formula; symmetry; case; method; result; experiment
In2AlAs2Sb; Imm2; -; r2SCAN meta-GGA; enthalpy of formation -0.36 eV per atom; -
Al₄SSeTe₂; No. 156; same cell size and shape as Ga₄Te₂SeS; PET-MAD-S 1.6+D3(BJ) (machine-learned potential); B_0 34 GPa; -
cadmium selenide (CdSe); No. 186; -; Stillinger-Weber (force field); volume 27.7 Å³/atom; -
Bi₂In₂Pd₃; No. 12; -; SevenNet-0 (machine-learned potential); "Hill shear modulus 14.84 GPa; E_VRH 41.90 GPa; Poisson's ratio (Hill) 0.412; polycrystalline P-wave velocity 3.123 km s⁻¹; aggregate shear-wave velocity V_S 1.209 km s⁻¹; elastic-constant Debye temperature T_D 144.4 K"; -
Ag₆AlZn; No. 123; -; DFT (PBE); enthalpy of formation -0.04 eV per atom; -
lanthanum aluminum germanide (LaAlGe); No. 109; -; PET-OMat-S (machine-learned potential); volume 23.7 Å³/atom; volume = 23.23 Å³/atom (diffraction)
MoSe2; -; sheet, +2% biaxial strain in its plane; GFN1-xTB (tight binding); "E(ε) − E(0) 7.497 meV/atom; mean in-plane stress (σ_xx + σ_yy)/2 (negative in compression) 1.775 N/m"; -
K₂MnS₂; No. 72; ε_[100] = -1.6%, uniaxial; MACE-MPA-0+D3(BJ) (machine-learned potential); "E(ε) − E(0) 0.443 meV/atom; σ_uniaxial (tensile > 0) -0.347 GPa"; -
3R-molybdenum disulfide; No. 160; -; GLLB-SC; theoretical E_g^dir 2.080 eV; -
HfZrMoN3; P-3m1; -; PET-OMat-S (machine-learned potential); enthalpy of formation -1.28 eV per atom; -
O₆PbSrTi₂; No. 123; (001) plane strained biaxially by -3%; r2SCAN meta-GGA; volume 11.7 Å³/atom; -
PtYZn; No. 107; under +0.75% shear between [001] and [100]; DFT-LDA; "D(E) averaged from about 0.2 eV below to about 0.2 eV above E_F 0.454 states/eV per atom; ⟨v_F⟩ 5.236 10⁵ m/s"; -